Calculated properties

WC gives PdCo5GeSi5 [Pmm2] a DOS within ~0.4 eV of E_F of 0.611 states/eV per atom, a spin polarization P close to the Fermi level of -17.40 % and a largest local spin magnetic moment μ_spin of 0.507 μ_B. LDA predicts that stannite Cu2ZnSiS4 [I-42m] has an effective mass of electrons of 0.21 m₀. r2SCAN+rVV10 gives monoclinic O5 Ta1 V1 [P2_1/m] (at 6 GPa) a calculated band gap of 1.89 eV. HSE06@PBE predicts that Pb2HfZrO6 [P4/mmm] has a calculated band gap of 3.51 eV. PET-MAD-S 1.6 (machine-learned potential) predicts that wurtzite ZnTe [P63mc] has an atomic volume of 28.5 Å^3/atom. As measured, it has a volume of 27.59 Å³/atom (diffraction). optB88-vdW gives δ-tungsten mononitride [P-6m2] (-1.2% equibiaxial strain in (0001)) a calculated band gap of 0.00 eV. SevenNet-0 (machine-learned potential) gives monoclinic In3 Ni4 Si3 [Pm] (remark: doubtful: it relaxed to a cell whose proportions differ from the given one's by over 8%) a min. optical phonon freq. at Γ (imag. as negative) of 44.15 cm⁻¹. TPSS gives hexagonal Ga1 Mn1 Pt1 [P6_3/mmc] (-1.6% equibiaxial strain in (0001)) a DOS within ~0.2 eV of E_F of 0.546 states/eV per atom, a spin polarization P close to the Fermi level of -33.92 % and a largest local spin magnetic moment μ_spin of 3.240 μ_B. r²SCAN predicts that orthorhombic Co1 Na1 O4 V1 [Cmcm] has a largest local spin magnetic moment μ_spin of 2.670 μ_B. PBE+D3(BJ) predicts that Mg2CdZnO4 [Pmm2] has a hole effective mass (harmonic mean over directions) of 1.279 m₀. PBEsol+D3 gives rhombohedral Al1 As1 P1 Tl1 [R3m] an E_form of -0.12 eV atom⁻¹. GGA-PBE predicts that rhombohedral C8 Si7 Sn1 [R3m] (-0.5% equibiaxial strain in (0001)) has a length of lattice vector a of 3.140 angstrom, a c lattice constant of 62.29 angstrom, a crystal density of 3.853 g/cc, a mean nearest-neighbour distance of 1.902 angstrom, a shortest bond length from Si to its first coordination sphere of 1.852 angstrom and a largest Si–ligand distance in the first coordination shell of 1.920 angstrom.